Calculated properties

Q: What does r2SCAN, harmonic give for Os₂VAl (space group No. 225)?
A: The lowest optical phonon at Γ (negative if imaginary) by r2SCAN is 200 cm⁻¹, the highest phonon at Γ without the LO shift by r2SCAN is 356 cm⁻¹, the lowest phonon among the waves that double the cell (negative if imaginary) by r2SCAN is 123 cm⁻¹, the most imaginary phonon (negative, or 0 if there is none) by r2SCAN is 0 cm⁻¹, the top of the phonon spectrum by r2SCAN is 415 cm⁻¹ and the mean phonon frequency by r2SCAN is 225 cm⁻¹.

Task: estimate the r2SCAN, harmonic result for Ra2AgO3 (space group C2/m).
Answer: lowest optical phonon at Γ (negative if imaginary) by r2SCAN 58 cm⁻¹, highest phonon at Γ without the LO shift by r2SCAN 496 cm⁻¹, lowest phonon among the waves that double the cell (negative if imaginary) by r2SCAN 33 cm⁻¹, most imaginary phonon (negative, or 0 if there is none) by r2SCAN 0 cm⁻¹, top of the phonon spectrum by r2SCAN 526 cm⁻¹ and mean phonon frequency by r2SCAN 198 cm⁻¹

Task: estimate the r2SCAN, harmonic result for β-B2O3 (space group Cmc21).
Answer: lowest optical phonon at Γ (negative if imaginary) by r2SCAN 289 cm⁻¹, highest phonon at Γ without the LO shift by r2SCAN 1257 cm⁻¹, lowest phonon among the waves that double the cell (negative if imaginary) by r2SCAN 126 cm⁻¹, most imaginary phonon (negative, or 0 if there is none) by r2SCAN 0 cm⁻¹, top of the phonon spectrum by r2SCAN 1537 cm⁻¹ and mean phonon frequency by r2SCAN 726 cm⁻¹

Task: estimate the r2SCAN+rVV10, harmonic result for SnCl2F2 (space group I4/mmm).
Answer: lowest optical phonon at Γ (negative if imaginary) by r2SCAN 80 cm⁻¹, highest phonon at Γ without the LO shift by r2SCAN 472 cm⁻¹, lowest phonon among the waves that double the cell (negative if imaginary) by r2SCAN -61 cm⁻¹, most imaginary phonon (negative, or 0 if there is none) by r2SCAN -61 cm⁻¹ and top of the phonon spectrum by r2SCAN 552 cm⁻¹

Task: estimate the r2SCAN+rVV10, harmonic result for K₃Nb₃V₂O₁₄ (space group No. 164).
Answer: lowest optical phonon at Γ (negative if imaginary) by r2SCAN -115 cm⁻¹, highest phonon at Γ without the LO shift by r2SCAN 1026 cm⁻¹, lowest phonon among the waves that double the cell (negative if imaginary) by r2SCAN -114 cm⁻¹, most imaginary phonon (negative, or 0 if there is none) by r2SCAN -115 cm⁻¹ and top of the phonon spectrum by r2SCAN 1048 cm⁻¹

Task: estimate the r2SCAN+rVV10, harmonic result for LiPb₂O₂Cl (space group No. 8).
Answer: lowest optical phonon at Γ (negative if imaginary) by r2SCAN 56 cm⁻¹, highest phonon at Γ without the LO shift by r2SCAN 600 cm⁻¹, lowest phonon among the waves that double the cell (negative if imaginary) by r2SCAN 23 cm⁻¹, most imaginary phonon (negative, or 0 if there is none) by r2SCAN 0 cm⁻¹, top of the phonon spectrum by r2SCAN 641 cm⁻¹ and mean phonon frequency by r2SCAN 234 cm⁻¹

Q: What does r2SCAN, harmonic give for BaLa₂O₄ (space group No. 194)?
A: The lowest optical phonon at Γ (negative if imaginary) by r2SCAN is 33 cm⁻¹, the highest phonon at Γ without the LO shift by r2SCAN is 510 cm⁻¹, the lowest phonon among the waves that double the cell (negative if imaginary) by r2SCAN is 20 cm⁻¹, the most imaginary phonon (negative, or 0 if there is none) by r2SCAN is 0 cm⁻¹, the top of the phonon spectrum by r2SCAN is 537 cm⁻¹ and the mean phonon frequency by r2SCAN is 230 cm⁻¹.

Q: What does r2SCAN+rVV10, harmonic give for Al(OH)F₂·H₂O (space group No. 36)?
A: The lowest optical phonon at Γ (negative if imaginary) by r2SCAN is 107 cm⁻¹, the highest phonon at Γ without the LO shift by r2SCAN is 3466 cm⁻¹, the lowest phonon among the waves that double the cell (negative if imaginary) by r2SCAN is 19 cm⁻¹, the most imaginary phonon (negative, or 0 if there is none) by r2SCAN is 0 cm⁻¹, the top of the phonon spectrum by r2SCAN is 3482 cm⁻¹ and the mean phonon frequency by r2SCAN is 880 cm⁻¹.

Task: estimate the r2SCAN+rVV10, harmonic result for Fr₂CsTe₂ (space group No. 166).
Answer: lowest optical phonon at Γ (negative if imaginary) by r2SCAN 18 cm⁻¹, highest phonon at Γ without the LO shift by r2SCAN 175 cm⁻¹, lowest phonon among the waves that double the cell (negative if imaginary) by r2SCAN 9 cm⁻¹, most imaginary phonon (negative, or 0 if there is none) by r2SCAN 0 cm⁻¹, top of the phonon spectrum by r2SCAN 175 cm⁻¹ and mean phonon frequency by r2SCAN 54 cm⁻¹

Task: estimate the r2SCAN+rVV10, harmonic result for TlCuS (space group No. 129) (element: Cu).
Answer: lowest optical phonon at Γ (negative if imaginary) by r2SCAN 34 cm⁻¹, highest phonon at Γ without the LO shift by r2SCAN 274 cm⁻¹, lowest phonon among the waves that double the cell (negative if imaginary) by r2SCAN 19 cm⁻¹, most imaginary phonon (negative, or 0 if there is none) by r2SCAN 0 cm⁻¹, top of the phonon spectrum by r2SCAN 274 cm⁻¹ and mean phonon frequency by r2SCAN 112 cm⁻¹

Q: What does r2SCAN+rVV10, harmonic give for RbSrCaCl₅ (space group No. 46)?
A: The lowest optical phonon at Γ (negative if imaginary) by r2SCAN is 54 cm⁻¹, the highest phonon at Γ without the LO shift by r2SCAN is 267 cm⁻¹, the lowest phonon among the waves that double the cell (negative if imaginary) by r2SCAN is 37 cm⁻¹, the most imaginary phonon (negative, or 0 if there is none) by r2SCAN is 0 cm⁻¹, the top of the phonon spectrum by r2SCAN is 281 cm⁻¹ and the mean phonon frequency by r2SCAN is 139 cm⁻¹.

Task: estimate the r2SCAN, harmonic result for SrPtSi (space group P213).
Answer: lowest optical phonon at Γ (negative if imaginary) by r2SCAN 62 cm⁻¹, highest phonon at Γ without the LO shift by r2SCAN 389 cm⁻¹, lowest phonon among the waves that double the cell (negative if imaginary) by r2SCAN 49 cm⁻¹, most imaginary phonon (negative, or 0 if there is none) by r2SCAN 0 cm⁻¹, top of the phonon spectrum by r2SCAN 394 cm⁻¹ and mean phonon frequency by r2SCAN 174 cm⁻¹

Q: What does r2SCAN+rVV10, harmonic give for PdPtI₄ (space group No. 148)?
A: The lowest optical phonon at Γ (negative if imaginary) by r2SCAN is 28 cm⁻¹, the highest phonon at Γ without the LO shift by r2SCAN is 201 cm⁻¹, the lowest phonon among the waves that double the cell (negative if imaginary) by r2SCAN is 17 cm⁻¹, the most imaginary phonon (negative, or 0 if there is none) by r2SCAN is 0 cm⁻¹, the top of the phonon spectrum by r2SCAN is 201 cm⁻¹ and the mean phonon frequency by r2SCAN is 105 cm⁻¹.

Q: What does r2SCAN+rVV10, harmonic give for RbOH·2H₂O (space group No. 107)?
A: The lowest optical phonon at Γ (negative if imaginary) by r2SCAN is 100 cm⁻¹, the highest phonon at Γ without the LO shift by r2SCAN is 3775 cm⁻¹, the lowest phonon among the waves that double the cell (negative if imaginary) by r2SCAN is 43 cm⁻¹, the most imaginary phonon (negative, or 0 if there is none) by r2SCAN is 0 cm⁻¹, the top of the phonon spectrum by r2SCAN is 3778 cm⁻¹ and the mean phonon frequency by r2SCAN is 1052 cm⁻¹.

Q: What does r2SCAN, harmonic give for Y2Be2O5 (space group C2/c)?
A: The lowest optical phonon at Γ (negative if imaginary) by r2SCAN is -82 cm⁻¹, the highest phonon at Γ without the LO shift by r2SCAN is 883 cm⁻¹, the lowest phonon among the waves that double the cell (negative if imaginary) by r2SCAN is -88 cm⁻¹, the most imaginary phonon (negative, or 0 if there is none) by r2SCAN is -88 cm⁻¹ and the top of the phonon spectrum by r2SCAN is 968 cm⁻¹.

As measured, CaZrF6 (Fm-3m) has a highest zone-centre phonon of 637 cm⁻¹ (powder, 295 K, micro-Raman).
Q: What does r2SCAN+rVV10, harmonic give for CaZrF6 (space group P21/m)?
A: The lowest optical phonon at Γ (negative if imaginary) by r2SCAN is 125 cm⁻¹, the highest phonon at Γ without the LO shift by r2SCAN is 573 cm⁻¹, the lowest phonon among the waves that double the cell (negative if imaginary) by r2SCAN is 67 cm⁻¹, the most imaginary phonon (negative, or 0 if there is none) by r2SCAN is 0 cm⁻¹, the top of the phonon spectrum by r2SCAN is 631 cm⁻¹ and the mean phonon frequency by r2SCAN is 295 cm⁻¹.